Computed values

| crystal | space group | system | measured | theory | remark | result |
|---|---|---|---|---|---|---|
| NiPt | Pm-3m | at 1.5 GPa | - | MEAM (force field) | - | relative enthalpy ΔH (vs. CuPt-type) 260.1 meV per atom |
| wurtzite magnesium telluride | - | (0001)-plane biaxial strain: +1% | unstrained MgTe (β, wurtzite, P63mc): band gap = 3.49 eV (direct) | PBE0@PBE | - | calculated VBM–CBM gap 3.7 eV |
| monoclinic C<sub>3</sub>MoTa<sub>2</sub> | C2/m, #12 | uniaxial strain ε = +1.5% along [001] | - | PET-OMat-S (machine-learned potential) | doubtful: the cells may differ in a second way, such as a distortion that only some of them made, so their differences needn't come from the stated change | E<sub>strained</sub> − E<sub>unstrained</sub> 3.393 meV per atom; uniaxial stress (tension positive) 6.312 GPa |
| orthorhombic AgAuSn<sub>8</sub> | C222, #21 | - | - | PBE | - | mean density of states in a window of roughly ±0.2 eV centred on E<sub>F</sub> 0.451 states/eV per atom |
| orthorhombic AsGePZn | I2<sub>1</sub>2<sub>1</sub>2<sub>1</sub>, #24 | uniaxial strain ε = +1% along [010] | - | PBE | - | maximum first-shell bond length around germanium 2.462 Å; avg. transverse strain ε<sub>T</sub> -0.301 % |
| hexagonal lanthana | P6/mmm, #191 | relaxed from P-62m | La2O3 (C-form, Ia-3): optical gap = 5.6 eV (film, onset of strong absorption, UV absorption edge) | GW (G₀W₀@PBE) | - | calculated direct band gap 2.985 eV |
| orthorhombic Bi<sub>2</sub>FeO<sub>6</sub>Ru | Pmm2, #25 | - | - | PBE | doubtful | net magnetic moment μ 0.3 Bohr magnetons per atom |
| wurtzite gallium(III) phosphide | - | - | GaP (F-43m): volume = 20.24 Å³/atom (diffraction) | MACE-MPA-0 (machine-learned potential) | - | volume per atom 21 A^3/atom |
| cubic CsSnBr3 | Pm-3m | - | - | PBE | - | calculated VBM–CBM gap 0.7 eV |
| hexagonal Cu<sub>2</sub>NiSe<sub>3</sub> | P-6m2, #187 | - | - | PBE | - | mean density of states in a window of roughly ±0.4 eV centred on E<sub>F</sub> 0.665 states/eV per atom; spin polarization ratio near the Fermi energy -15.24 %; maximum local spin moment 0.408 Bohr magnetons |
| orthorhombic Hg<sub>2</sub>Si<sub>2</sub>Sr | Imm2, #44 | (001)-plane biaxial strain: +2.4% | - | PBE | - | mean density of states in a window of roughly ±0.2 eV centred on E<sub>F</sub> 0.342 states/eV per atom; E<sub>strained</sub> − E<sub>unstrained</sub> 6.840 meV per atom; mean biaxial stress (tension positive) 1.799 GPa |
| rhombohedral BST50 | R3m, #160 | (0001)-plane biaxial strain: +1% | - | PBEsol | - | unit-cell parameter a 5.640 Å; cell length c 13.66 Å; mass density 5.518 g/cm3; mean distance to the closest neighbouring atom 2.060 Å; shortest Ti–neighbor distance in the first coordination shell 1.894 Å; maximum first-shell bond length around titanium 2.086 Å |